| Compound | Symmetry | Case | Theory | Remark | Result | lab value |
|---|---|---|---|---|---|---|
| cubic PbZrO3 | Pm-3m | - | PW91 | - | average volume per atom 15 Å3/atom | PbZrO3 (Pbam): volume 14.25 Å³/atom (300 K, diffraction) |
| monoclinic Zn2GeSiN4 | P21, monoclinic | biaxially strained by +1% in the (001) plane | DFT-LDA | - | a-axis length 5.360 Å; b 5.115 Å; c lattice constant 6.228 Å; mass density 5.591 g/cm3; mean nearest-neighbor separation 1.836 Å; shortest N–neighbor distance in the first coordination shell 1.749 Å | - |
| zinc blende VN | F-43m, cubic | - | DFT (PBE) | - | D(E) averaged from about 0.2 eV below to about 0.2 eV above EF 1.134 states/eV per atom; average vF 2.340 10⁵ m/s; spin polarization P close to the Fermi level 64.02 %; largest local spin magnetic moment μ_spin 0.899 μ_B | - |
| tetragonal Y2Ga3N5 | I4/mmm, tetragonal | - | DFT (PBEsol) | - | average volume per atom 12 Å3/atom | - |
| Cu3AuCl4 | I4/mmm | - | GFN1-xTB (tight binding) | - | average volume per atom 18 Å3/atom | - |
| monoclinic In2O3 | C2/m, monoclinic | - | HSE06@PBE | - | calculated electronic band gap 2.2 eV | In2O3 (cubic bixbyite, Ia-3): band gap 2.7 eV (single crystal, photoemission) |
| tetragonal ordered Ge0.2Si0.8C | I-4, tetragonal | - | GFN1-xTB (tight binding) | - | average volume per atom 11 Å3/atom | - |
| monoclinic Sn2PbSi5 | Cm, monoclinic | - | DFT (r2SCAN) | - | average volume per atom 26 Å3/atom | - |
| orthorhombic GeTeO4 | Cmmm, orthorhombic | pressure: 15 GPa | MS2 | - | calculated electronic band gap 0.2 eV | - |
| Ni | - | - | DFT (r2SCAN) | - | net spin moment 0.7 Bohr magnetons per atom | saturation moment per atom 0.62 μB (ground state) |
| trigonal HfZrVS6 | P3m1, trigonal | fixed HfZrVSe6 cell | DFT (PBEsol) | - | net spin moment 0.1 Bohr magnetons per atom | - |
| hexagonal ZrN | P63/mmc, hexagonal | - | DFT (r2SCAN) | - | C33 546.2 GPa; C44 111.2 GPa; νH 0.255; polycrystalline longitudinal sound velocity 7.984 km s⁻¹; aggregate shear-wave velocity VS 4.579 km s⁻¹; Debye temperature from elastic constants 660.1 K | ZrN (B1, Fm-3m): Debye temperature 515 K (calorimetric, computed per mole of metal atoms only, low-temperature specific heat); ZrN (Fm-3m): Poisson's ratio 0.25 |
| tetradymite-type Sb2SeTe2 | R-3m, rhombohedral | biaxially strained by +2.25% in the (0001) plane | rev-vdW-DF2 | - | energy relative to the unstrained structure 6.864 meV/atom; half-trace of the in-plane stress tensor (compression negative) 1.486 GPa | - |
| triclinic ordered Hf0.5Zr0.5Cl4 | P-1, triclinic | biaxially strained by -2.4% in the (100) plane | HSE06@PBE | - | calculated electronic band gap 5.1 eV | - |
| CdZn3O4 | Cm | +1% biaxial strain in the (100) plane | DFT (PBEsol) | - | average volume per atom 13 Å3/atom | - |
| trigonal VReSTe3 | P3m1, trigonal | - | PBE+D3(BJ) | - | heat of formation -0.2 eV atom⁻¹ | - |
| trigonal HgZrCO | P3m1, trigonal | - | optB88-vdW | - | average volume per atom 18 Å3/atom | - |
| trigonal Mg2HgO3 | P-3m1, trigonal | - | HSE06@PBE | - | calculated electronic band gap 2.0 eV | - |
| HfNb2TiSi4 | Pmmm | at 10 GPa | DFT (PBEsol) | - | a-axis length 3.545 Å; b 4.407 Å; c lattice constant 7.484 Å; mass density 7.449 g/cm3; mean nearest-neighbor separation 2.557 Å; average of the 12 shortest interatomic distances from the Nb site 2.766 Å | - |
| monoclinic Zn2As2O7 | C2/m, monoclinic | +2% [010] uniaxial strain, lateral dimensions fixed | PBE+D3 | - | calculated electronic band gap 2.1 eV | - |
| YTaO4 | P-4m2 | - | DFT (PBE) | - | calculated electronic band gap 2.3 eV | YTaO4 (phase not stated): optical gap 5.1 eV (absorbance spectrum) |
| tetragonal Sn5OSe4 | I4/mmm, tetragonal | - | DFT (PBEsol) | - | average volume per atom 24 Å3/atom | - |
| InSbSeTe2 | - | ultrathin sheet, fixed BiSbSeTe2 cell | PBE+D3(BJ) | doubtful | conduction band minimum below the vacuum level 4.4 eV | - |
| orthorhombic CdZnGeO4 | Imma, orthorhombic | - | SevenNet-0 (machine-learned potential) | - | lowest zone-center optical phonon frequency (negative if imaginary) 59.08 cm^-1 | - |
| NaMnO2 | P2/c | -2.4% biaxial strain in the (010) plane | DFT (PBEsol) | - | calculated electronic band gap 1.2 eV | - |
| trigonal InGa2BP4 | P3m1, trigonal | - | DFT (PBE) | - | average volume per atom 20 Å3/atom | - |
| trigonal HfNb2O6 | P-3m1, trigonal | - | rSCAN | doubtful | D(E) averaged from about 0.2 eV below to about 0.2 eV above EF 0.242 states/eV per atom | - |
| orthorhombic Pb2ZrTiS6 | Amm2, orthorhombic | - | rSCAN | doubtful: it includes the strain energy of another functional's geometry | heat of formation -1.1 eV atom⁻¹ | - |
| trigonal Cd2AsCl | P3m1, trigonal | biaxially strained by -3.6% in the (0001) plane | DFT (PBE) | - | average volume per atom 30 Å3/atom | - |
| orthorhombic MoTeO6 | Pmn21, orthorhombic | biaxially strained by -0.5% in the (010) plane | rev-vdW-DF2 | - | distance from O to its farthest first-shell neighbor 1.997 Å; relative change in the (010) interplanar spacing 0.613 % | - |
| W3NbS7Se | P3m1 | +1% biaxial strain in the (0001) plane | GFN1-xTB (tight binding) | - | D(E) averaged from about 0.4 eV below to about 0.4 eV above EF 0.247 states/eV per atom; energy relative to the unstrained structure 2.321 meV/atom; half-trace of the in-plane stress tensor (compression negative) 2.031 GPa | - |
| hexagonal ordered Sc0.5Al0.5N | P-6m2, hexagonal | fixed GaAlN2 cell | DFT (PBE) | - | average electron effective mass 0.49 m_e | - |